CoZnTe2 (R-3m) | PBEsol | theoretical energy band gap: 0.0 eV
cubic Rb2MnF6 | PET-OMat-S (machine-learned potential) | average volume per atom: 18 A^3/atom; vs measured: volume 16.64 Å³/atom (diffraction)
FeNbSe4 (Cm), (100) biaxial strain, ε = +1% | PBE+D3(BJ) | lattice parameter along the a axis: 12.56 Å | unit-cell parameter b: 3.410 Å | c-axis length: 5.627 Å | density: 6.473 g/cm^3 | ⟨dNN⟩: 2.444 Å | shortest Fe nearest-neighbour distance: 2.413 Å
chalcopyrite MgSiN2 (I-42d), at 5 GPa | PBEsol | average volume per atom: 11 A^3/atom
InB2N3 (Cm) | PET-OMAD-S (machine-learned potential) | average volume per atom: 11 A^3/atom
Ta2O5 (Pmmn) | LDA | theoretical direct band gap: 2.640 eV; vs measured: Ta2O5 (Amm2): band gap 4.0 eV (powder, diffuse reflectance)
CrFeAl12 (Amm2) | PBE | highest spin magnetic moment among all atomic sites: 0.000 Bohr magnetons
Sc2AlBi3 (P-6m2) | PBEsol | N(E) within ~0.2 eV of EF: 0.358 states/eV per atom